Simulation summary

Compound  Symmetry  Functional  net spin moment [μ_B/atom]  experiment
PrCuSb2  P4/nmm  DFT (PBEsol)  0.51  saturation moment per atom 0.35 μB (layered tetragonal, single crystal, in a saturating field, along c, 3 K, SQUID magnetisation)